Formula & Symmetry & Case & Method & Remark & Result & observed \\
\hline
(110) CoCuAl$_{2}$ surface & #123 & 6.1 Å film & DFT-LDA & - & magnetic moment 0.0 Bohr magnetons per atom & - \\
(010) ordered In$_{0.4}$Ga$_{0.6}$As surface & #8 & 4.1 Å film & DFT (PBEsol) & - & VBM depth below vacuum 5.2 eV & - \\
CuPt-ordered Ga$_{0.5}$Al$_{0.5}$As & #160 & V$_{\mathrm{As}}$ (q = 0) (next to 3 Al and 1 Ga), 28-atom cell & PBE+D3 & doubtful & net magnetic moment of the simulation cell (spin only) 0.481 μ_B; largest atomic spin magnetic moment 0.074 μ_B & - \\
(100) LiMnAsO$_{4}$ surface & #82 & 12.4 Å film & DFT (PBE) & - & VBM depth below vacuum 6.0 eV & - \\
TiMoS$_{2}$Te$_{2}$ & #156 & Sb$_{\mathrm{S}}$ (next to 3 Mo), 1 in 8 & LAK & doubtful: it includes the strain energy of another functional's geometry & energy of substitution 1.9 eV & - \\
Ti & #65 & Hf$_{\mathrm{Ti}}$ (14-fold site), under +3% of biaxial strain in the (10-10) plane, 8.33% Hf & DFT (PBE) & - & cell length a 4.717 Å; lattice parameter b 7.888 Å; unit-cell parameter c 2.916 Å; mean dopant-site bond length (CN = 14) 3.042 Å; relative change in volume per atom 1.416 % & - \\
calcite-type NaNO$_{3}$ & - & Li$_{\mathrm{Na}}$, 1 in 8 & rSCAN & doubtful: it includes the strain energy of another functional's geometry & energy of substitution -0.1 eV & - \\
(100) ordered In$_{0.25}$Ga$_{0.25}$Al$_{0.5}$N surface & #82 & 4.6 Å film & HSEsol & - & E$_{vac}$ − E$_{CBM}$ 3.3 eV & - \\
BaNbSbO$_{6}$ & #149 & - & WC & - & direction-averaged hole mass m$_{h}$ (harmonic mean) 2.090 m_0 & - \\
LaNbO4 & I41/a & (001) surface, 8.8 Å film & DFT (PBE) & - & E$_{vac}$ − E$_{CBM}$ 3.0 eV & - \\
CdZnSe2 & R3m & (11-20) surface, 4.2 Å film & rSCAN & - & computed band gap 2.4 eV & bulk CdZnSe2 (alloy, F-43m): band gap 2.1 eV (experimental value quoted from Adachi's 2009 compilation) \\
ordered PbZr$_{0.5}$Ti$_{0.5}$O$_{3}$ & #6 & F$_{\mathrm{O}}$ (next to 2 Zr), 1 in 18 & AM05 & doubtful: it includes the strain energy of another functional's geometry & energy of substitution -0.1 eV & - \\
(010) LuScAlN$_{3}$ surface & #44 & 4.5 Å film & r2SCAN meta-GGA & - & surface energy γ 1.0 J m⁻² & - \\
ordered Mg$_{0.5}$Zn$_{0.5}$GeO$_{3}$ & #146 & H$_{\mathrm{O}}$ (3-fold site), 1 in 24 & PW91 & - & computed largest gap near E$_{F}$ 3.196 eV; computed energy gap between occupied and unoccupied states 0.000 eV & - \\
Ta$_{6}$CN$_{2}$ & #162 & - & r2SCAN meta-GGA & - & N(E) within ~0.4 eV of E$_{F}$ 0.304 states/eV per atom & - \\
CuSi$_{2}$P$_{3}$ & #156 & - & PBE+D4 & - & N(E) within ~0.2 eV of E$_{F}$ 0.345 states/eV per atom & - \\
ordered Sr$_{0.5}$Ca$_{0.5}$TiO$_{3}$ & - & (100)-oriented slab, about 8 Å thick, with S for the outermost O & PBE0+D3(BJ) & - & computed band gap 3.1 eV & - \\
W3MoSi8 & Cmmm & Ga substituting for Si (next to 1 Mo, 5 Si and 4 W), 1 in 24 & DFT (PBE) & - & cell length a 4.564 Å; lattice parameter b 7.904 Å; unit-cell parameter c 9.126 Å; mean dopant-site bond length (CN = 10) 2.659 Å; relative change in volume per atom 0.486 % & - \\
TiMoN$_{2}$ & #187 & - & DFT (PBE) & without LO-TO splitting & highest phonon wavenumber at q = 0 (without LO–TO splitting) 576 1/cm & - \\
(110) ordered Sn$_{0.5}$Si$_{0.5}$O$_{2}$ surface & #141 & 4.6 Å film & DFT (PBEsol) & - & computed band gap 1.7 eV & - \\
Mg3Zn2CdO6 & P31m & - & DFT (PBEsol) & - & V/N 12 A^3/atom & - \\
LaYRh$_{6}$B$_{2}$ & #123 & - & r²SCAN+rVV10 & - & enthalpy of formation -0.8 eV per atom & - \\
WSe$_{2}$ & #194 & W$_{\mathrm{i}}$ (q = 0), under -3% of biaxial strain in the (0001) plane, 24-atom cell, Se-rich & PET-OMat-S+D3(BJ) (machine-learned potential) & - & ΔE$_{f}$ 5.9 eV & - \\
NaMnO2 & P2/c & neutral O interstitial, 32-atom cell, from the pure elements & vdW-DF2 & doubtful: it includes the strain energy of another functional's geometry & ΔE$_{f}$ 1.8 eV & - \\